Computed values

- CrVO4-type indium orthophosphate: HSE06 hybrid DFT calculated band gap 4.32 eV [measured: band gap 4.5 eV (orthorhombic)]
- ordered KBr₀.₅Cl₂.₅ [P2₁/m, no. 11]: r²SCAN+rVV10 calculated band gap 2.76 eV
- HfH₂Br₂ [P-4m2, no. 115]: HSE06 hybrid DFT calculated band gap 2.54 eV
- MoO3 [P31c]: DD-r²SCANH with spin-orbit coupling calculated band gap 4.22 eV [measured: MoO3 (orthorhombic alpha-MoO3, Pnma): band gap 3.2 eV]
- ThTe₂Br₂ [P-1, no. 2]: rev-vdW-DF2 calculated band gap 1.05 eV
- post-aragonite SrCO3 [Pmmn]: HSE06 hybrid DFT calculated band gap 6.60 eV
- rubidium dititanate [C2/m, no. 12]: HSE06 hybrid DFT calculated band gap 5.38 eV
- Ba₂SrW₂O₉ [P-1, no. 2]: DFT (PBEsol) calculated band gap 3.73 eV
- potassium chloropalladite [P4/mmm, no. 123]: HSE06 hybrid DFT calculated band gap 3.09 eV [measured: optical gap 1.83 eV (single crystal, 8 K, optical absorption)]
- Ca3IrC4 [Immm]: r2SCAN meta-GGA calculated band gap 0.00 eV
- Cs₂OsO₂F₄ [I4/mmm, no. 139]: G0W0 with spin-orbit coupling calculated band gap 5.12 eV
- Ba₃GeO [R-3c, no. 167]: HSE06 hybrid DFT calculated band gap 0.42 eV [measured: Ba3GeO (Pnma): optical gap 0.58 eV (at an unstated temperature, by diffuse reflectance, on a polycrystal)]